compound & symmetry & case & method & computed energy band gap [eV] & observed \\
\hline
scheelite-type potassium pertechnetate & - & - & B3LYP & 5.09 & - \\
rock-salt HfC & Fm-3m & - & BLYP & 0.00 & - \\
normal spinel magnesium aluminate & - & - & revPBE+D3(BJ) & 5.38 & - \\
BePbSnSe3 & P3m1 & - & HSE03 & 0.00 & - \\
Li$_8$Se$_3$S & Pm$\bar{3}$m & - & HSE06+D3(BJ) & 3.85 & - \\
CdZnSe2 & P-4m2 & at 6 GPa & GW (G0W0@PBE) & 1.88 & CdZnSe2 (alloy, F-43m) at ambient pressure: band gap 2.1 eV (experimental value quoted from Adachi's 2009 compilation) \\
B1 barium sulfide & - & at 1.5 GPa & GW (G0W0@PBE) & 3.34 & BaS (rock salt, Fm-3m) at ambient pressure: band gap 3.8 eV (indirect) \\
YSeH & P$\bar{6}$m2 & +1.6% uniaxial strain along [11-20] & GW (G0W0@PBE) & 2.31 & - \\